Computed values

PET-MAD-S 1.6 (machine-learned potential) gives Cs$_{2}$GeCl$_{6}$ (space group Fm$\bar{3}$m, no. 225) (-1.5% biaxial strain parallel to (001)) a lowest optical phonon at the zone centre (negative if imaginary) of 54.21 cm⁻¹. PBE predicts that a sheet of SnS$_{2}$ (+4% uniaxial strain along the shortest lattice vector) has an electron affinity of 5.52 eV. WC predicts that Na2S (space group P63/mmc) (at 2 GPa) has a calculated band gap of 1.80 eV. PBE0@PBE predicts that a sheet of GaTe (on the lattice of GaSe) has a calculated band gap of 2.15 eV. PET-MAD-S 1.6 (machine-learned potential) gives Cs2PbSnI6 (space group P4/mmm) a shear modulus (Hill average) of 7.49 GPa, a Young's modulus (Hill average) of 19.35 GPa, an elastic constant C11 of 36.97 GPa, an elastic constant C12 of 4.70 GPa, an elastic constant C13 of 4.83 GPa and an elastic constant C33 of 36.96 GPa. GLLB-SC gives GaAl$_{2}$N$_{3}$ (space group P3m1, no. 156) (+1.5% biaxial strain parallel to (10$\bar{1}$0)) a mean electron effective mass of 0.26 m_e. PBE predicts that Na$_{2}$H$_{2}$SbCl (space group Pm, no. 6) has a volume of 23.3 Å³/atom. PBE predicts that InAl$_{2}$N$_{3}$ (space group Cc, no. 9) (-0.75% biaxial strain parallel to (001)) has a mean electron effective mass of 0.24 m_e. PET-MAD-S 1.6 (machine-learned potential) gives In$_{4}$GaBN$_{6}$ (space group Cm, no. 8) a volume of 12.6 Å³/atom. LDA gives SnSiO4 (space group Pc) (+1% biaxial strain in the (001) plane) a mean electron effective mass of 0.58 m_e. PBE predicts that ordered AlP$_{0.5}$As$_{0.5}$ (space group R3m, no. 160) (-3% biaxial strain parallel to (0001)) has a strain normal to the (0001) plane of 1.563 %. vdW-DF-C09 gives Li$_{6}$NbAsO$_{8}$ (space group P2, no. 3) (+1% uniaxial deformation along [010]) an energy relative to the unstrained cell of 0.416 meV/atom and a uniaxial stress, positive in tension of 1.447 GPa. Stillinger-Weber (force field) gives Zn4TeSe3 (space group P-43m) (remark: without LO-TO splitting) a highest zone-center phonon frequency of 323 cm-1. PBEsol gives InAlPAs (space group R3m) a calculated band gap of 1.16 eV. PBE predicts that bcc Fe (space group Im-3m) (started as Fmmm) has a calculated band gap of 0.00 eV. Experiment gives it a band gap of 0 eV (a metal, no gap). MACE-MPA-0 (machine-learned potential) gives InGa6Sb7 (space group Imm2) (+0.75% uniaxial strain along [010]) a volume of 30.8 Å³/atom. PBE0 gives β-Mn$_{2}$V$_{2}$O$_{7}$ (space group C2/m, no. 12) (+2.4% uniaxial deformation along [010]) a net magnetic moment of 0.91 μB/atom. PBE gives Li4Br3Cl (space group Pm-3m) (remark: doubtful) a lowest optical phonon at the zone centre (negative if imaginary) of -93.23 cm⁻¹. PBEsol gives Ag$_{3}$Cu$_{3}$Sn$_{2}$ (space group Pm, no. 6) a volume of 16.1 Å³/atom. SevenNet-0+D3(BJ) (machine-learned potential) gives Sn3CO8 (space group C2) a bulk modulus of 107 GPa. PBE+D3(BJ) gives Ta4MoS8 (space group P-3m1) a formation energy of -1.08 eV/atom. r2SCAN gives In2GeSiO7 (space group Cm) (+1% biaxial strain in the (010) plane) a mean electron effective mass of 0.32 m_e. MS2 gives HfC (space group P63/mmc) a volume of 13.0 Å³/atom. PBEsol predicts that V2Al5 (space group P4/mbm) (+1% uniaxial strain along [100]) has a lattice constant c of 2.692 Å, a density of 3.611 g/cm³, a mean distance to the nearest neighbour of 2.671 Å, a shortest distance from Al to its first shell of neighbours of 2.649 Å, a longest distance from Al to its first shell of neighbours of 2.937 Å and a mean transverse strain of -0.175 %. LDA gives a sheet of ordered W$_{0.5}$Mo$_{0.5}$Te$_{2}$ (biaxial in-plane strain ε = -1.6%) an ionization energy of 4.99 eV. PBEsol gives YScTa2O8 (space group P2) (+1% uniaxial strain along [010]) a longest distance from Ta to its first shell of neighbours of 2.178 Å and a mean transverse strain of -0.217 %. PBE predicts that RuCo$_{2}$Ni$_{2}$Si$_{10}$ (space group R$\bar{3}$m, no. 166) has a formation energy of -0.40 eV/atom. LDA gives ordered ZnZr$_{0.5}$Ti$_{0.5}$O$_{3}$ (space group R3, no. 146) (at the lattice parameters of Ni$_{2}$ZrTiO$_{6}$) a calculated band gap of 3.19 eV. PBE+D3(BJ) predicts that ordered Hf$_{0.2}$Ti$_{0.8}$Se$_{2}$ (space group P$\bar{3}$m1, no. 164) (-2.4% biaxial strain parallel to (0001)) has a lattice constant a of 3.449 Å, a lattice constant c of 29.75 Å, a density of 6.283 g/cm³, a mean distance to the nearest neighbour of 2.552 Å, a shortest distance from Se to its first shell of neighbours of 2.534 Å and a longest distance from Se to its first shell of neighbours of 2.623 Å. MACE-MPA-0 (machine-learned potential) gives ordered SrSe$_{0.25}$S$_{0.75}$ (space group Pm$\bar{3}$m, no. 221) a formation energy of -2.12 eV/atom. r2SCAN gives Pb$_{2}$CGe (space group P$\bar{6}$m2, no. 187) a calculated band gap of 0.00 eV. PBEsol gives In$_{2}$AlN$_{3}$ (space group Cmc2$_{1}$, no. 36) a hole mass (harmonic mean over directions) of 0.286 m_e.